When WS2 (P63/mmc) is measured, the optical gap is 2.1 eV (monolayer). A 2D sheet of WS2 [P63/mmc, No. 194] (3 layers) was studied in HSE, where its theoretical band gap equals 1.72 eV.

a (0001)-oriented Pt2Si3 surface [P63/mmc, No. 194] (18.1 Å film) was studied in optB88-vdW, where its density of states within about 0.2 eV of the Fermi level equals 0.318 states/eV per atom.

As measured, Te (P3221) has a volume of 33.77 Å³/atom (diffraction). Te [Cmmm, No. 65] was studied in GGA-PBEsol, where its volume equals 31.1 Å³ per atom.

Within LDA, a (1 0 1)-oriented CoNiSi4 surface [P4/mmm, No. 123] (6.2 Å film) is found to have a surface energy of 1.60 J/m².